Simulation summary

At the LDA level, cubic Cu8OSe3 (F-43m, No. 216) (remark: doubtful: the cell and its end members may not have kept one structure) shows a Cu2O–Cu2Se mixing energy (Pn-3m endmembers as reference) of 94.96 meV/atom. At the PET-OMat-S (machine-learned potential) level, Pd2Cd5Ag (Cmmm) (remark: doubtful: it relaxed to a cell whose proportions differ from the given one's by over 8%) shows a lowest optical-branch frequency at the BZ center (negative for an imaginary mode) of 40.29 cm⁻¹. According to HSE06, MgZnS2 (P3m1) (at 2 GPa) has a calculated minimum direct band gap of 3.679 eV. According to HSE06, beta-O2Pb (P42/mnm, No. 136) ([100] axis strained uniaxially by +1.5%) has a mean atomic volume of 13.9 Å³/atom. When unstrained O2Pb (P42/mnm) is measured, the volume is 13.87 Å³/atom (diffraction). At the HSE06 level, CaMg2N2O8 (P-3) (remark: doubtful) shows a directional harmonic mean hole mass ⟨1/mh*⟩⁻¹ of 3.601 mₑ. According to PBEsol, orthorhombic AgLiNb2Pd2 (Amm2, No. 38) has a lowest optical-branch frequency at the BZ center (negative for an imaginary mode) of -95.09 cm⁻¹. According to PET-OMat-S (machine-learned potential), rhombohedral CNNbZr (R3m, No. 160) (in the unit cell of VZrCN) (remark: without LO-TO splitting) has a highest optical phonon frequency at Γ of 686 cm⁻¹. According to r²SCAN, rhombohedral INaO3 (R3m, No. 160) (remark: doubtful: two programs disagree under PBEsol) has a birefringence n∥ − n⊥ relative to the optic axis of -0.097. At the PET-MAD-S 1.6 (machine-learned potential) level, hexagonal AsBeCs (P63/mmc, No. 194) shows a formation energy per atom of -0.47 eV atom⁻¹. At the PBEsol level, MgTi2B6 (P6/mmm) shows a N(E) within ~0.2 eV of EF of 0.201 states/eV per atom, a G_VRH of 220.4 GPa, a Hill Young's modulus EH of 498.0 GPa, an elastic stiffness constant C11 of 591.1 GPa, an elastic stiffness constant C12 of 74.57 GPa and an elastic stiffness constant C13 of 73.22 GPa. At the SevenNet-0 (machine-learned potential) level, cubic IrTa2W (Fm-3m, No. 225) shows a lowest optical-branch frequency at the BZ center (negative for an imaginary mode) of 42.15 cm⁻¹. According to PBEsol, Li3SbSe2Te2 (Cmm2) has a mean atomic volume of 33.4 Å³/atom. At the PBEsol level, BaNi2As2 (P-3m1) shows a product of resistivity and electron mean free path in the ab plane of 12.05 10⁻¹⁶ Ω m², a ρ × λ parallel to the c axis of 16.34 10⁻¹⁶ Ω m², a Poisson's ratio (Voigt–Reuss–Hill average) of 0.313, a polycrystalline longitudinal sound velocity of 4.339 km s⁻¹, a transverse elastic wave velocity in the polycrystal of 2.263 km s⁻¹ and a Debye temperature (elastic) of 278.1 K. Experimentally, BaNi2As2 (C2/m) has a Debye temperature of 250 K (from the low-temperature heat capacity). At the Hartree-Fock level, HfO2 (P42/nmc) (-2.4% biaxial strain in the (001) plane) shows a calculated minimum direct band gap of 15.16 eV. Experimentally, unstrained HfO2 (phase not stated) has a smallest direct gap of 5.9 eV. According to PET-MAD-S 1.6 (machine-learned potential), BaRa3F8 (Pm-3m) has a formation energy per atom of -4.12 eV atom⁻¹. At the HSE06 level, rhombohedral CoRuSi3V (R3m, No. 160) ((0001)-plane biaxial strain: -2%) shows a mean atomic volume of 13.5 Å³/atom.